Within PBEsol, In4Al2P3As3 in #25 is found to have a formation energy of -0.28 eV/atom.
Within SevenNet-l3i5 (machine-learned potential), HfMo2Nb2N5 in #107 is found to have a formation energy of -0.83 eV/atom.
Ag2NiSn in Pm was studied in MACE-MPA-0 (machine-learned potential), where its formation energy equals 0.04 eV/atom.
Cs3LiCrO4 in C2/c was studied in PBE+U, where its formation energy equals -1.71 eV/atom.
Within MACE-MPA-0 (machine-learned potential), NaLiTa2O6 in #65 is found to have a formation energy of -2.79 eV/atom.
Within rev-vdW-DF2, Si6C5Ge in #156 is found to have a formation energy of -0.07 eV/atom.
V2O3F in #12 was studied in PBE+U, where its formation energy equals -2.67 eV/atom.
Within PBE, Ga2ScB3P6 in #156 is found to have a formation energy of -0.20 eV/atom.
Within PBE+U, Cs3Ni2O4 in #22 is found to have a formation energy of -1.07 eV/atom.
Bi2Se in #164 was studied in vdW-DF-cx, where its formation energy equals -0.19 eV/atom.
Within SevenNet-l3i5 (machine-learned potential), MgZnO2 in #12 is found to have a formation energy of -2.00 eV/atom.
Within PBEsol, Ba3Ru2O7 in I4/mmm is found to have a formation energy of -2.02 eV/atom.
Cd4As2Se in #187 was studied in MACE-MPA-0 (machine-learned potential), where its formation energy equals -0.18 eV/atom.
Sc5Y2N7 in #166 was studied in r2SCAN (remark: doubtful: it includes the strain energy of another functional's geometry), where its formation energy equals -2.12 eV/atom.
Within WC, Na4LiF5 in R-3m is found to have a formation energy of -2.82 eV/atom.
Within PBE, Li2BiAsF12 in #2 is found to have a formation energy of -2.27 eV/atom.
Sc2MnRh5C2 in #127 was studied in PBE, where its formation energy equals -0.34 eV/atom.
WNbC in #160 was studied in PBEsol, where its formation energy equals -0.26 eV/atom.
Within PBE+U, Gd2Ru5In9 in I4/mmm is found to have a formation energy of -0.10 eV/atom.
Experimentally, GeO2 (P42/mnm) has a formation enthalpy of -580.1 kJ/mol (298.15 K). Within r2SCAN, rutile GeO2 in P42/mnm is found to have a formation energy of -1.86 eV/atom.
Ge2BiSbS5 in #160 was studied in PET-MAD-S 1.6 (machine-learned potential) (remark: doubtful: it includes the strain energy of another functional's geometry), where its formation energy equals -0.24 eV/atom.
Within revTPSS, Sc2O2Te in I4/mmm (remark: doubtful: it includes the strain energy of another functional's geometry) is found to have a formation energy of -2.82 eV/atom.
GeBiSbTe4 in #119 was studied in r2SCAN (remark: doubtful: it includes the strain energy of another functional's geometry), where its formation energy equals -0.02 eV/atom.
Ba3SrO2Br4 in #8 was studied in PBE, where its formation energy equals -2.47 eV/atom.